crystal & symmetry & system & functional & remark & result & measured \\
\hline
rock-salt NaBr & Fm-3m & -1% uniaxial strain along [110] & HSE06@PBE & - & calculated direct gap Eg,dir 5.302 eV & unstrained NaBr (Fm-3m): band gap 7.1 eV \\
Sr3Ti2ZrO9 & #164 & (0001) in-plane biaxial strain of +2.4% & GW (G0W0 from HSE06) & - & calculated Eg 3.9 eV & - \\
InGa2AlN2As2 & #8 & - & HSE06 & - & volume per atom 17 Å^3/atom & - \\
MgIn2 & #189 & - & r²SCAN+SOC & - & volume per atom 24 Å^3/atom & - \\
zinc monosulfide & #156 & - & HSE06 & - & calculated direct gap Eg,dir 3.303 eV & ZnS (zincblende, F-43m): band gap 3.54 eV (300 K, direct) \\
Pb5S4Te & #12 & - & PBEsol & - & formation energy per atom -0.5 eV per atom & - \\
CsRbNa2Ti2O6 & Amm2 & - & HSE06+BSE & - & lowest direct exciton binding energy 1.501 eV; excitation energy of the lowest-lying bright excitonic state 3.742 eV; BSE refractive index at 589 nm 1.971 & - \\
Mg3Y3PdSi2 & #189 & - & PBEsol & - & C44 73.68 GPa; ν_VRH 0.224; longitudinal acoustic velocity (polycrystalline average) 5.792 km s⁻¹; transverse wave speed cT in a polycrystalline solid 3.453 km s⁻¹; elastic-constant Debye temperature TD 413.1 K & - \\
Ca6ZrSe8 & #225 & at p = 1 GPa & PBEsol & - & volume per atom 26 Å^3/atom & - \\
BaSeBr & #71 & [010] axis strained uniaxially by -3% & r2SCAN & - & calculated Eg 1.8 eV & - \\
BaSiF6 & Fm-3m & - & PET-MAD-S 1.6 (machine-learned potential) & - & lowest zone-center optical phonon frequency (negative if imaginary) -48.35 cm-1 & - \\
ScGaN2 & #166 & ε = +2% along [0001], all other strain components zero & WC & - & energy difference ΔE with respect to the unstrained lattice 5.566 meV atom⁻¹; σ_uniaxial (tensile > 0) 8.412 GPa & - \\
Ag4CuIn & P3m1 & - & r2SCAN & - & formation energy per atom 0.1 eV per atom & - \\
NaLiAu2Pb2Te4 & #3 & - & N12 & doubtful: it includes the strain energy of another functional's geometry & formation energy per atom -0.4 eV per atom & - \\
RbIF & #139 & - & HSE06 & - & calculated Eg 2.6 eV & - \\
RbMgH2F & P4/mmm & - & r²SCAN-L & - & electron band mass 0.43 mₑ & - \\
lanthanum aluminium oxide & #11 & - & r2SCAN & - & formation energy per atom -3.6 eV per atom & La2Al2O6 (R-3c): formation enthalpy -3588 kJ/mol (298 K) \\
YCuP2 & I-4m2 & - & PET-OMat-S (machine-learned potential) & - & lowest zone-center optical phonon frequency (negative if imaginary) 70.89 cm-1 & - \\
MnFe2Pb3 & #65 & - & HSE06 & - & density of states N(E) averaged over approximately EF ± 0.2 eV 0.345 states/eV per atom; spin polarisation near the Fermi level -11.97 %; highest spin moment of any atom 4.146 μ_B & - \\
CrCuTe4 & #10 & - & MS0 & - & total magnetic moment per atom 0.5 μB per atom & - \\
Cs2Li4PSb & Pmm2 & - & r²SCAN+D4 & - & lowest zone-center optical phonon frequency (negative if imaginary) 27.90 cm-1 & - \\
NaMgCuSe2 & #13 & - & MACE-MPA-0 (machine-learned potential) & - & lowest zone-center optical phonon frequency (negative if imaginary) -42.63 cm-1 & - \\
YRhAu2 & #123 & - & TM & - & formation energy per atom -0.6 eV per atom & - \\
MgB2C2 & #58 & at p = 15 GPa & r2SCAN & - & lattice parameter a 4.502 Å; cell parameter along the b axis 6.751 Å; c-axis length 2.726 Å; crystallographic density Dx 2.804 g/cm³; avg. NN distance rNN 1.688 Å; shortest Mg–neighbor distance in the first coordination shell 2.252 Å & - \\
ScRh3B2 & P6/mmm & - & MS2 & - & density of states N(E) averaged over approximately EF ± 0.2 eV 0.419 states/eV per atom & - \\
MgCd3Ge2O8 & #166 & - & PBEsol & - & electron band mass 0.21 mₑ & - \\
quartz (silicon(IV) oxide) & #154 & [0001] axis strained uniaxially by +1% & GAM & - & energy difference ΔE with respect to the unstrained lattice 0.215 meV atom⁻¹; σ_uniaxial (tensile > 0) 1.022 GPa & - \\
MgCu2HfTe4 & #121 & (001) in-plane biaxial strain of -1% & HSE06 & - & calculated Eg 1.8 eV & - \\
LaPt4Al3 & #166 & - & r2SCAN & - & formation energy per atom -1.2 eV per atom & - \\
BaSr2MgSi2O8 & #164 & - & LDA & - & volume per atom 13 Å^3/atom & - \\
Mg2Zn3O5 & Imm2 & - & r2SCAN & without LO-TO splitting & highest-frequency Γ mode without LO–TO splitting 594 cm-1 & - \\
indium orthoniobate & #13 & - & r2SCAN & - & crystallographic density Dx 6.218 g/cm³; avg. NN distance rNN 1.955 Å; lattice parameter a 4.858 Å; cell parameter along the b axis 5.798 Å; c-axis length 5.153 Å; interaxial angle β in the conventional cell 91.02 deg & a = 4.836, b = 5.771, c = 5.144 Å (powder X-ray diffraction, on the paper's own axes) \\